DFT results

Na2O [Fd-3m]
functional: LDA
atomic volume: 39.1 Å³ per atom
experiment: Na2O (Fm-3m): volume 14.25 Å³/atom (diffraction)

Sc3CoIn2 [P4/mmm], under 15 GPa pressure
functional: PBEsol
atomic volume: 16.9 Å³ per atom